Q: What does DFT-r2SCAN give for orthorhombic Al1 B4 Lu1 [Pbam]?
A: The mass density is 6.95 g cm⁻³, the energy relative to competing phases is -42 meV per atom, the cohesive energy is 5.99 eV atom⁻¹ and the density of states at the Fermi energy is 0.12 per eV per atom.

Q: What does DFT-PBEsol give for RbPd2As2 [C2/m]?
A: The bulk resistivity at room temperature is 44.9 μΩ-cm.

Q: What does DFT-r2SCAN give for orthorhombic O7 Pb3 Ti2 [Imm2]?
A: The net magnetization is 0.00 μB per atom.

Q: What does DD-r2SCANH give for trigonal P2 Si3 [P3m1]?
A: The minimum direct energy gap less the fundamental gap with the dielectric-dependent hybrid DD-r²SCANH is 1.35 eV.

Q: What does r2SCAN+rVV10 give for rock-salt KH?
A: The mass density is 1.50 g cm⁻³, the energy relative to competing phases is -92 meV per atom and the cohesive energy is 1.94 eV atom⁻¹.
Experiment gives it a density of 1.47 g/cm³ (B1) and a cohesive energy of 88 kcal/mol, or 1.91 eV per atom.

Q: What does optB86b-vdW give for BaTeO3 [R3m]?
A: The mass density is 6.11 g cm⁻³ and the energy relative to competing phases is 75 meV per atom.

Q: What does r2SCAN+rVV10 give for monoclinic Cs1 Na1 Sb2 Se4 [P2/c]?
A: The mass density is 4.54 g cm⁻³, the energy relative to competing phases is 30 meV per atom and the cohesive energy is 3.06 eV atom⁻¹.

Task: estimate the DFT-r2SCAN result for SiB4P3 [P-43m].
Answer: net magnetization 0.00 μB per atom

Task: estimate the r2SCAN+rVV10 result for B3 AgCl.
Answer: formation energy per atom -0.58 eV atom⁻¹
Measurements on AgCl (chlorargyrite, Fm-3m) find a formation enthalpy of -127.1 kJ/mol (298.15 K).

Task: estimate the r2SCAN+U result for Cs2MnVI6 [Fm-3m].
Answer: minimum splitting between the top two valence bands near the VBM 0.00 eV, mh* along the lightest direction 3.40 m₀, highest hole effective mass in any crystal direction 3.40 m₀ and vertical energy spacing from the valence band edge to the next band below 0.00 eV

Task: estimate the DFT-r2SCAN result for trigonal Bi2 Cd2 Li1 Rb1 [P-3m1].
Answer: formation energy per atom -0.39 eV atom⁻¹

Q: What does DFT-r2SCAN give for orthorhombic Ba1 Mg1 O5 Tb2 [Pnma] (remark: 4f moments left out)?
A: The net magnetization is 0.00 μB per atom.

Task: estimate the isotropic Eliashberg theory in r2SCAN result for tetragonal In1 Li1 Rh4 Ti2 [P4/mmm].
Answer: superconducting critical temperature Tc (isotropic Migdal–Eliashberg, r2SCAN) 0.0 K

Task: estimate the DFT-r2SCAN result for Ba3Rh4 [Immm].
Answer: mass density 6.97 g cm⁻³, cohesive energy 4.14 eV atom⁻¹ and density of states at the Fermi energy 0.51 per eV per atom

Task: estimate the DFT-HSE06 result for tetragonal K1 Li1 O1 [P4/nmm].
Answer: calculated direct band gap 5.10 eV

Task: estimate the DFT-PBEsol result for tetragonal Lu2Ge2O7 (compare: structure).
Answer: volume calculated with the PBEsol functional 12.53 Å³/atom and formation energy calculated with the PBEsol functional -2.641 eV atom⁻¹
Experiment gives it a volume of 12.57 Å³/atom (diffraction).

Task: estimate the r2SCAN+rVV10 result for cubic Au1 Cu1 Te1 [F-43m].
Answer: volume per atom 20.0 Å³/atom

Q: What does DFT-r2SCAN give for TeO2 [Pnma]?
A: The net magnetization is 0.00 μB per atom.

Q: What does r2SCAN+rVV10, averaged at 300 K give for NbO2Br [P4/nmm]?
A: The average hole effective mass is 1.53 m₀.

Q: What does DFT-r2SCAN give for L12 Pt3In [Pm-3m]?
A: The spectral width of the hyperbolic region is 0.00 eV, the C* is 8, the perceptual lightness L* is 86, the CIELAB red–green component is -5, the b* color value (+ yellow, − blue) is 7 and the plasma energy (minimum over polarisation directions) is 4.97 eV.

Q: What does DFT-PBEsol give for tetragonal Ba1 Ge2 Ir2 [I4/mmm]?
A: The net magnetization is 0.00 μB per atom.

Q: What does r2SCAN+rVV10 give for tetragonal Li1 Na1 S1 [P4/nmm]?
A: The formation energy per atom is -1.41 eV atom⁻¹.

Task: estimate the r2SCAN+rVV10 result for orthorhombic Cl1 Se1 Tl3 [Cmcm].
Answer: mass density 7.48 g cm⁻³, energy relative to competing phases 117 meV per atom and cohesive energy 2.85 eV atom⁻¹

Q: What does DFT-r2SCAN give for Ni3PS4 [C2] (wavelength: 633, thickness: 200)?
A: The reflectivity R(λ = 633 nm) is 36 %, the −ε1/ε2 at 633 nm is 0.00, the perceptual lightness L* is 66, the CIELAB red–green component is 2, the b* color value (+ yellow, − blue) is -2 and the C* is 2.